Calculated properties

Crystal; Space group; Case; Theory; Remark; Result; measured
LiTl2Bi3Se6; C2/m; -0.75% biaxial strain in the (010) plane; PBE; -; "longest Tl–neighbour distance in the first coordination sphere 3.225 Å; perpendicular strain ε_⊥ along the (010) normal 0.474 %"; -
BaCaHf2O6; Pmm2; -; r²SCAN; doubtful: it includes the strain energy of another functional's geometry; formation energy from the elements -3.66 eV atom⁻¹; -
NbAuNa2O4; P-6m2; -; MACE-MPA-0 (machine-learned potential); -; min. optical phonon freq. at Γ (imag. as negative) -102.7 cm^-1; -
AlIrRuTi; P4mm; uniaxial strain ε = +2% along [110]; HSE06; -; calculated energy gap 0.00 eV; -
Mo2WTa2; I4mm; under biaxial strain of +1.5% in the (001) plane; EAM (force field); -; "strain energy per atom 8.229 meV per atom; average of the two in-plane principal stresses (tension taken as positive) 5.245 GPa"; -
In2AlPSb2; P3m1; -; MACE-MPA-0 (machine-learned potential); -; formation energy from the elements -0.16 eV atom⁻¹; -
Li3NbS4; P-43m; on the lattice of Li3CrS4; r²SCAN; -; "ν_VRH 0.305; longitudinal sound velocity v_l (polycrystalline) 3.561 km s⁻¹; polycrystalline transverse sound velocity 1.885 km s⁻¹; θ_D from elastic constants 212.8 K"; -
VTiO4; Cmmm; -; MS2; -; net spin moment 0.17 μB per atom; -
W2Se3Te; P3m1; -; r²SCAN; -; conduction-band effective mass 0.49 m_e; -
ordered IrCl1.5Br1.5; Pm; -; PET-OMat-S (machine-learned potential); doubtful: it includes the strain energy of another functional's geometry; formation energy from the elements -0.50 eV atom⁻¹; -
ZnPbSiS4; R3m; pressurized to 3 GPa; optB88-vdW; -; electronic DOS in a window of about ±0.2 eV centered on the Fermi energy 0.311 states/eV per atom; -
Al4RhEu; Pmma; -; PBE+U; -; maximum local spin moment 6.710 μ_B; -
CO2; P6_222; -; PBE; -; calculated energy gap 5.91 eV; -
Fe3K2RbF9; P6_3/mmc; -; PBE+U; -; net spin moment 0.53 μB per atom; -
Ni2CoRuSi8; Cm; -; PBE; -; electronic DOS in a window of about ±0.4 eV centered on the Fermi energy 0.290 states/eV per atom; -
CdHgZn2Se4; P3m1; P3m1 order with 40% unlike pairs; RPBE+D3; -; calculated energy gap 0.41 eV; -
ZnPdZr6; Pm-3; -; SevenNet-0 (machine-learned potential); without LO-TO splitting; highest optical phonon frequency at Γ 164 cm^-1; -
GaCuSeTe; I2_12_12_1; -; HSE06+D3(BJ)-ATM; -; calculated energy gap 1.26 eV; GaCuSeTe (I-42d): band gap 1.5 eV (film, optical transmittance and reflectance)
RuW7; Im-3m; -; PBE; -; electronic DOS in a window of about ±0.2 eV centered on the Fermi energy 0.723 states/eV per atom; -
GeS; -; sheet; HSE06@PBE; -; electron affinity (EA) 3.05 eV; -
GeBi2Te4; -; freestanding sheet; SCAN; doubtful; ionization potential (IP) 4.81 eV; -
ZnGaInO4; R3m; uniaxial strain ε = -1.5% along [0001]; LDA; -; "strain energy per atom 1.550 meV per atom; uniaxial stress σ (positive in tension) -2.868 GPa"; -
TiTaSiGe; Pmm2; +2% uniaxial strain along [010]; r²SCAN; -; V/N 15.9 Å3/atom; -
SnZrSe4; Cmmm; pressurized to 3 GPa; r²SCAN; -; electronic DOS in a window of about ±0.2 eV centered on the Fermi energy 0.131 states/eV per atom; -
dolomite-type BaB2SnO6; -; -; PBE; -; V/N 13.2 Å3/atom; -
cubic MoPbO3; -; -; PBEsol; -; V/N 12.6 Å3/atom; -
diamond-cubic Ge; Fd-3m; -; PBEsol; -; V/N 22.9 Å3/atom; volume 22.64 Å³/atom (298 K, diffraction)
MnMgLi2F7; Ima2; -; PBE+U; -; V/N 12.3 Å3/atom; -
thiospinel Co2NiS4; -; -; MS2; -; electronic DOS in a window of about ±0.4 eV centered on the Fermi energy 0.543 states/eV per atom; -
MnTiSr2O6; P4/mmm; uniaxial strain ε = +2% along [100]; LDA; not the ground state; net spin moment 0.30 μB per atom; -
GaAg4Cu2Si; R-3m; -; TPSS; -; electronic DOS in a window of about ±0.2 eV centered on the Fermi energy 0.280 states/eV per atom; -
monoclinic YLiO2; P2_1/c; uniaxial strain ε = -2.4% along [010]; PET-OMAD-S (machine-learned potential); -; V/N 12.7 Å3/atom; unstrained YLiO2 (P21/c): volume 12.87 Å³/atom (diffraction)